Calculations on wurtzite beryllium telluride (No. 186) (at 2 GPa) with DD-r2SCANH yield a theoretical smallest direct gap of 3.935 eV. Experimentally, BeTe (F-43m) at ambient pressure has a smallest direct gap of 4.1 eV (298 K). Calculations on YZnAsO (No. 129) with DD-PBE0 yield a theoretical smallest direct gap of 1.788 eV. When it is measured, the band gap is 1.9 eV (optical).